DFT results

crystal	symmetry	case	method	remark	maximum zone-center phonon frequency (no LO-TO splitting) [cm-1]	observed
In₃GaTe₂Se₂	R3m, No. 160	+2.25% shear strain between [1-100] and [11-20]	r2SCAN+D3(BJ)	without LO-TO splitting	244	-
zincblende InSb	-	-	DFT (LDA)	without LO-TO splitting	179	highest zone-centre phonon 180 cm⁻¹ (zinc blende, Raman spectroscopy)
MgHg₂ZnTe₄	P3m1, No. 156	+2.25% shear strain between [11-20] and [0001]	PET-OMat-S (machine-learned potential)	without LO-TO splitting	248	-
ZnHgGe2O6	R3	-	SevenNet-l3i5+D3(BJ) (machine-learned potential)	without LO-TO splitting	678	-
RbYO₂	R3̄m, No. 166	-	DFT-PBEsol	without LO-TO splitting	467	-
Fr₂RbH₃	I4/mmm, No. 139	-	PET-MAD-S 1.6 (machine-learned potential)	without LO-TO splitting	545	-
ordered TaSi₀.₅Ge₁.₅	P3m1, No. 156	-	DFT-r2SCAN	without LO-TO splitting	393	-
CaAlGaPo₄	I222, No. 23	-	DFT-PBEsol	without LO-TO splitting	278	-
Ti₄CN₃	Pmmm, No. 47	-	HISS	without LO-TO splitting	694	-
CuAuBi₃	P2₁/m, No. 11	-	PET-OMat-S (machine-learned potential)	without LO-TO splitting	151	-
Ti₂TaRe₃	P3m1, No. 156	-	MACE-MPA-0 (machine-learned potential)	without LO-TO splitting	301	-
TaRh₇	Fm3̄m, No. 225	-	DFT-HSE06	without LO-TO splitting	261	-
TiTa2C3	Immm	on the lattice of HfTa2C3	SevenNet-0 (machine-learned potential)	without LO-TO splitting	530	-
Ag₅Sn	R32, No. 155	-	PET-OMAD-S (machine-learned potential)	without LO-TO splitting	160	-
TiNiCuAl	F4̄3m, No. 216	at 4 GPa	PET-OMAD-S (machine-learned potential)	without LO-TO splitting	318	-
ordered TaW₀.₅Mo₀.₅	Fm3̄m, No. 225	-	DFT (LDA)	without LO-TO splitting	225	-
Lu₂Sc₃In₂N₇	R3m, No. 160	-	DFT-PBEsol	without LO-TO splitting	613	-
Na2Pd3Se4	Fmmm	-	DFT-HSE06	without LO-TO splitting	264	-
ordered Zr₂.₅Ti₀.₅Sn	I4/mmm, No. 139	+3% shear strain between [001] and [110]	DFT-HSE06	without LO-TO splitting	201	-
Ca₂BiCl	R3̄m, No. 166	-	DFT-PBEsol	without LO-TO splitting	195	-
Ca₃S₂Te	P3̄m1, No. 164	-2.25% biaxial strain in the (0001) plane, other dimensions held	PET-OMat-S (machine-learned potential)	without LO-TO splitting	300	-
ordered In₀.₇₅Al₀.₂₅As	R3m, No. 160	+2.4% uniaxial strain along [11-20]	SOGGA	without LO-TO splitting	350	-
RbYS₂	P6₃/mmc, No. 194	+0.75% biaxial strain in the (10-10) plane	DFT-PBEsol	without LO-TO splitting	305	-
CaAl₂O₄	P2₁/m, No. 11	-1.6% biaxial strain in the (001) plane	DFT-HSE06	without LO-TO splitting	800	-
tetragonal PbTiO3	P4mm	-	DFT-r2SCAN	without LO-TO splitting	741	highest zone-centre phonon 794 cm⁻¹ (tetragonal, single crystal, A1(LO3) mode, Raman)
Cd₂SiS₄	I4̄2m, No. 121	+3% uniaxial strain along [100], other dimensions held	DFT-r2SCAN	without LO-TO splitting	522	-
AgZnAsO₄	I4̄, No. 82	+0.75% biaxial strain in the (001) plane	DFT-PBEsol	without LO-TO splitting	789	-
ZrWS₄	P2/m, No. 10	-	rVV10	without LO-TO splitting	349	-
Cu4SiP	R-3m	-	DFT-HSE06	without LO-TO splitting	327	-
CuSnF₆	P1̄, No. 2	-3% uniaxial strain along [010]	CHGNet 0.3.0 (machine-learned potential)	without LO-TO splitting	504	-
MgSiF₆	Fm3̄m, No. 225	-	SevenNet-0 (machine-learned potential)	without LO-TO splitting	714	-
V₂AuC	R3m, No. 160	-	PET-OMAD-S (machine-learned potential)	without LO-TO splitting	708	-